DFT results

According to revPBE+D3(BJ), InAlPAs in P3m1 (remark: without LO-TO splitting) has a highest optical phonon frequency at Γ of 398 1/cm. According to revPBE, Zr3MoC4 in C2/m (+1.5% uniaxial strain along [001]) has an electronic density of states near the Fermi level (within about 0.2 eV) of 0.355 states/eV per atom. According to rev-vdW-DF2, Sn4S3Se in Imm2 (-1% uniaxial strain along [100]) has a lattice parameter along the a axis of 4.091 angstrom, a lattice constant b of 8.333 angstrom, a unit-cell parameter c of 11.59 angstrom, a crystal density of 5.464 g/cm3, a mean nearest-neighbour distance of 2.641 angstrom and a smallest first-neighbour distance of sulfur of 2.607 angstrom. According to PBEsol, MgSO4 (magnesium sulphate) in Cmcm (+0.8% uniaxial strain along [010]) has an E(ε) − E(0) of 0.153 meV per atom and a uniaxial stress (tension positive) of 0.933 GPa. According to PET-MAD-S 1.6 (machine-learned potential), LaTiAl4 in P6/mmm (+4.5% uniaxial strain along [11-20]) has a V/N of 20.7 Å³/atom. At the PW91 level, KIrIn in F-43m (remark: doubtful: it includes the strain energy of another functional's geometry) shows a heat of formation of 0.56 eV per atom. According to PW91, Mo4FeCoB4 in P4/m (+2% biaxial strain in the (110) plane) has a theoretical bandgap energy of 0.00 eV. At the optB88-vdW level, InGa2N3 in P3m1 shows a theoretical bandgap energy of 0.59 eV. According to PBE, LiBS2 (lithium metathioborate) in R3m (on the lattice of LiBSe2) has a mean nearest-neighbour distance of 2.035 angstrom and an average first-shell bond length around the S site of 2.132 angstrom. At the PBE+D3(BJ) level, NbReS4 in P-6m2 shows a V/N of 17.8 Å³/atom. According to PET-OMAD-S (machine-learned potential), Ag2PbSnTe4 in I-4 has a min. optical phonon freq. at Γ (imag. as negative) of 16.35 1/cm. According to PET-OMat-S (machine-learned potential), CuCo5Te8 in F-43m has a V/N of 21.6 Å³/atom. At the PBEsol level, In2GaAlO6 in R3 (remark: doubtful) shows a reciprocal of the direction-averaged inverse hole effective mass of 1.875 mₑ. According to GFN1-xTB (tight binding), α-silicon nitride (-1% biaxial strain in the (11-20) plane) has an E(ε) − E(0) of 2.430 meV per atom and an average in-plane stress (σ_xx + σ_yy)/2 (tensile > 0) of -3.470 GPa. According to LDA, Na2Li2SSe in R3m has a stiffness matrix element C33 of 53.74 GPa and a stiffness matrix element C44 of 19.45 GPa. At the GFN1-xTB (tight binding) level, BN in P-6m2 (at 0.5 GPa) shows a V/N of 8.9 Å³/atom. As measured, BN (F-43m) at ambient pressure has a volume of 5.91 Å³/atom (diffraction). According to PET-OMAD-S (machine-learned potential), Cd3TeS2 in Cmc21 (+3.6% uniaxial strain along [100]) has a V/N of 27.8 Å³/atom. At the PBEsol level, KAg2Cl3 in Immm (on the lattice of KNa2Cl3) (remark: without LO-TO splitting) shows a highest optical phonon frequency at Γ of 215 1/cm. According to PET-OMat-S (machine-learned potential), SnTiReTe6 in Cm has a min. optical phonon freq. at Γ (imag. as negative) of 40.53 1/cm. At the HSE06@PBE level, YAlO3 (yttrium orthoaluminate) in R32 shows a theoretical bandgap energy of 6.05 eV. At the vdW-DF-cx level, GeIn3SbS7 in P3m1 (remark: doubtful: it includes the strain energy of another functional's geometry) shows a heat of formation of -0.61 eV per atom. According to PBE0, CdZnO2 in P-4m2 has a theoretical bandgap energy of 2.14 eV. According to HSEsol, ScCl3 (scandium(III) chloride) in R-3 (on the lattice of FeCl3) has a theoretical bandgap energy of 4.71 eV. According to r2SCAN, SnBi2Se4 in I-4m2 has a V/N of 29.3 Å³/atom. According to PBEsol, La2Co3 in Cmce (+1% biaxial strain in the (001) plane) has a longest center-to-vertex distance in the La coordination polyhedron of 3.635 angstrom and a strain along the (001) plane normal of -1.802 %. At the EAM (force field) level, MoPb2 in P6422 (-1.5% uniaxial strain along [1-100]) shows a V/N of 25.4 Å³/atom. At the CHGNet 0.3.0 (machine-learned potential) level, BiSbSTe2 in Pm (+2.25% biaxial strain in the (001) plane, other dimensions held) (remark: doubtful: it relaxed to a cell whose proportions differ from the given one's by over 8%) shows an E(ε) − E(0) of 2.873 meV per atom and an average in-plane stress (σ_xx + σ_yy)/2 (tensile > 0) of 0.489 GPa. At the MACE-MPA-0 (machine-learned potential) level, LaLuO3 (lanthanum lutetium oxide) in R-3c shows a min. optical phonon freq. at Γ (imag. as negative) of -118.5 1/cm. According to PET-OMat-S (machine-learned potential), In2GaAsSb2 in Imm2 (+1.2% biaxial strain in the (010) plane) (remark: without LO-TO splitting) has a highest optical phonon frequency at Γ of 201 1/cm. At the PET-OMAD-S+D3(BJ) (machine-learned potential) level, In9Ga3Se6TeS5 in P31m (-3% biaxial strain in the (0001) plane, other dimensions held) shows an E(ε) − E(0) of 15.61 meV per atom and an average in-plane stress (σ_xx + σ_yy)/2 (tensile > 0) of -3.485 GPa. According to r2SCAN, ScBa2BiO6 in P4/mmm (P4/mmm order with 67% unlike pairs) has a heat of formation of -2.68 eV per atom. At the PBE level, ZnSe (zinc(II) selenide) in P63mc (on the lattice of ZnS) shows a static relative permittivity of 8.8. When unstrained ZnSe (F-43m) is measured, the static permittivity is 9.1 (clamped).